Simulation summary

Q: What does DFT-PBE give for a sheet of NiPtO4 (+4% biaxial strain in its plane)?
A: The ionization potential is 7.26 eV.

Q: What does DFT-r2SCAN give for monoclinic Al2AsN (Cm, no. 8) (+1% biaxial strain in the (010) plane)?
A: The mean atomic volume is 15.8 Å3/atom.

Q: What does PET-OMat-S (machine-learned potential) give for monoclinic Sn2GeSi3N8 (C2, no. 5) (+1.6% biaxial strain in the (001) plane)?
A: The mean atomic volume is 12.1 Å3/atom.

Q: What does PET-OMat-S (machine-learned potential) give for orthorhombic Ga2AlSbAs2 (Imm2, no. 44)?
A: The incompressibility is 55 GPa.

Task: estimate the DFT-r2SCAN result for trigonal In5BN6 (P31m, no. 157).
Answer: Debye temperature from elastic constants 451.9 K

Q: What does PBE+U give for monoclinic Fe3OF5 (C2/m, no. 12)?
A: The a-axis lattice constant is 9.285 Å, the unit-cell parameter b is 6.848 Å, the lattice parameter c is 7.400 Å and the conventional unit cell angle β is 110.3 deg.

Q: What does PBE+D3(BJ) give for alpha-SnO (P4/nmm, no. 129) (+2.4% uniaxial strain along [001])?
A: The frequency of the lowest Γ-point optical mode (negative values denote imaginary frequencies) is 109.8 cm⁻¹.

When unstrained Ag3Sb (Pmm2) is measured, the volume is 18.93 Å³/atom (diffraction).
Q: What does DFT-r2SCAN give for orthorhombic Ag3Sb (Pmm2, no. 25) (-1% uniaxial strain along [001])?
A: The mean atomic volume is 19.7 Å3/atom.